Computed values

Na3OCl (Pm-3m) / PBEsol / lattice parameter along the a axis 4.482 Å / density 2.220 g cm⁻³ / average nearest-neighbour interatomic distance 2.427 Å / minimum first-shell coordination distance d$_{min}$ of O 2.241 Å / longest O–neighbour distance in the first coordination sphere 2.241 Å; vs measured: a = 4.492 Å (295 K, powder X-ray diffraction)
NbTaV$_{2}$Se$_{8}$ (C2/m) / r2SCAN / DOS within ~0.4 eV of E$_{F}$ 0.727 states/eV per atom
SnMgN$_{2}$ (R3m) / PBE / density 4.907 g cm⁻³ / average nearest-neighbour interatomic distance 2.065 Å / lattice parameter along the a axis 3.439 Å / length of lattice vector c 16.96 Å / mean distance between the Sn site and its first-shell neighbors 2.010 Å
ReWTe$_{4}$, freestanding sheet / PBEsol / DOS within ~0.2 eV of E$_{F}$ 0.352 states/eV per atom
monoclinic HfO$_{2}$ (P2$_{1}$/c) / PBE / V/N 11.8 Å^3/atom; vs measured: volume 11.53 Å³/atom (diffraction)
AuCuIn2Sn4 (P-3m1), -1.6% biaxial strain in the (10-10) plane / PBE+D3 / DOS within ~0.2 eV of E$_{F}$ 0.362 states/eV per atom
TiLi$_{2}$O$_{3}$ (C2/c) / MACE-MPA-0 (machine-learned potential) / V/N 9.0 Å^3/atom
SnK$_{4}$O$_{4}$ (P$\bar{1}$), (001) biaxial strain, ε$_{∥}$ = -1.5%, ε$_{⊥}$ = 0 / PBEsol / average nearest-neighbour interatomic distance 2.268 Å / minimum first-shell coordination distance d$_{min}$ of Sn 1.966 Å / longest Sn–neighbour distance in the first coordination sphere 1.986 Å
ZnCoO$_{2}$ (Cm), -2.25% isotropic strain within the (001) plane / PET-OMat-S (machine-learned potential) / V/N 12.0 Å^3/atom
Ag$_{5}$In$_{3}$O$_{4}$ (C2/m), external pressure of 3 GPa / PBEsol / longest O–neighbour distance in the first coordination sphere 2.202 Å / volume change -4.385 %
SnGeSb$_{4}$Se$_{8}$, freestanding sheet / LDA (remark: doubtful) / ionisation energy 5.66 eV
MgS (F$\bar{4}$3m) / r2SCAN / theoretical direct band gap 4.142 eV
BaCl$_{2}$ (Pnma) / PBEsol / V/N 28.2 Å^3/atom; vs measured: volume 29.24 Å³/atom (diffraction)
NiTeSe (P3m1), +1% axial strain in the [0001] direction / PBEsol / DOS within ~0.2 eV of E$_{F}$ 0.490 states/eV per atom / average v$_{F}$ 5.493 10⁵ m/s / strain energy per atom 0.398 meV/atom / uniaxial stress (+ tensile, − compressive) 0.675 GPa
W$_{3}$Ta$_{2}$ (Fmmm), +2.4% isotropic strain within the (010) plane / PBEsol / longest Ta–neighbour distance in the first coordination sphere 2.844 Å / ε$_{zz}$ (z normal to the (010) plane) -2.522 %
BaCaTi$_2$O$_6$ (No. 99) / r²SCAN+rVV10 (remark: without LO-TO splitting) / highest phonon wavenumber at q = 0 (without LO–TO splitting) 786 cm-1
TaAs (I41md) / PET-OMat-S (machine-learned potential) / heat of formation -0.53 eV atom⁻¹
SrCaTe2 (P4/mmm) / GLLB-SC / hole effective mass (harmonic mean over directions) 0.409 m_e
MgSiN$_{2}$ (P$\bar{6}$m2) / PBEsol (remark: doubtful: the gap is so narrow that the bands may be crossed or inverted) / theoretical VBM–CBM gap 0.14 eV; vs measured: MgSiN2 (wurtzite-type superstructure, orthorhombic, Pna21): band gap 5.6 eV (powder, X-ray absorption and emission spectroscopy)
SnSSe (P$\bar{3}$m1) / PBE+D3(BJ) / heat of formation -0.20 eV atom⁻¹
Cu3Au-type Rh$_{3}$Hf, external pressure of 4 GPa / r2SCAN / DOS within ~0.2 eV of E$_{F}$ 0.769 states/eV per atom / average v$_{F}$ 4.801 10⁵ m/s / melting temperature 2371 K; vs measured: Rh3Hf (Pm-3m) at ambient pressure: melting point 2278 K (quoted from Okamoto's review of the experimental Hf-Rh phase diagram)
MoGa2B2 (Imm2) / PET-OMat-S (machine-learned potential) / V/N 12.6 Å^3/atom
LaScNb2O8 (C2) / PBE / V/N 12.7 Å^3/atom
Bi2CrNiO6 (C2/c) / PBE+U / V/N 12.3 Å^3/atom